Computed values

optB88-vdW gives CsCeCdSe₃ in Cmcm a formation energy from the elements of -1.41 eV per atom. PBE+D3 predicts that CrB in Cmcm has a formation energy from the elements of -0.57 eV per atom. Experimentally, CrB (Cmcm) has a formation enthalpy of -75.31 kJ/mol (298 K). revPBE+D3 gives cubic silicon pyrophosphate in Pa3̄ a formation energy from the elements of -2.15 eV per atom. r²SCAN+U gives HT-LCO a formation energy from the elements of -1.70 eV per atom. Experimentally, it has a formation enthalpy of -679.6 kJ/mol (powder, 300 K).